DFT results

At the r2SCAN+rVV10 level, AgAuTe4 in P2/c shows a cell volume per atom of 28 Å3/atom. When AgAuTe4 (P2/c) is measured, the volume is 27.81 Å³/atom (diffraction).

According to DFT (r2SCAN), Ca3In4O9 in Cmm2 has a cell volume per atom of 15 Å3/atom.